First-principles data

crystal & space group & method & V/N [Å³ per atom] & measured \\
\hline
Cu2ZnSiS4 & Pmn21 & PBEsol & 17.5 & volume = 18.26 Å³/atom (296 K, diffraction) \\